Calculated properties

Formula	Space group	measured	Method	Volume [Å³/atom]
SrZrGe2O7	C2	-	hybrid DFT (HSE06)	13.9
Pt7Sn(SO4)8	P-1	-	hybrid DFT (HSE06)	15.5
Hf2NbSi2	No. 127	-	DFT (r2SCAN)	17.2
KNa2GdI6	No. 146	-	r2SCAN+rVV10	40.7
YHf4N6	Cmcm	-	DFT (r2SCAN)	12.4
PdBe3Cd4Sn8P16	No. 82	-	DFT (r2SCAN)	22.9
Mg24Ni7FeO32	Pm-3m	-	r2SCAN+U	9.3
Ag4TeS5	No. 87	-	DFT (r2SCAN)	19.4
AgCuIn2Te4	No. 121	-	r2SCAN+rVV10	31.5
Cd2ZnTe2Se	No. 36	-	r2SCAN+rVV10	30.1
Ag2MgGeSe4	No. 82	-	hybrid DFT (HSE06)	26.1
Sr3PrMg8(PO4)8	No. 1	-	DFT-PBEsol	13.7
Co5Si2B	No. 140	-	DFT (r2SCAN)	9.9
SmPd3Se4	Pm-3n	-	DFT (r2SCAN)	21.6
Pt2NiGe	No. 139	-	DFT (r2SCAN)	13.8
Na2ZnBr4	No. 62	volume 29.81 Å³/atom (diffraction)	r2SCAN+rVV10	28.7
Si3P4	I-42m	-	DFT (r2SCAN)	19.1
Dy3Lu2Se7	C2/m	-	DFT (r2SCAN)	25.1
CaMg6Ga2	No. 166	-	DFT (r2SCAN)	24.4
La2Hf2O7	No. 36	-	hybrid DFT (HSE06)	14.6
BaLaCuS3	No. 62	-	DFT (r2SCAN)	23.8
NaBiS2	No. 166	-	DFT (r2SCAN)	23.9
LaB6	Pm-3m	volume 10.26 Å³/atom (diffraction)	DFT (r2SCAN)	10.2
Ti5In2Sb	No. 140	-	DFT (r2SCAN)	19.2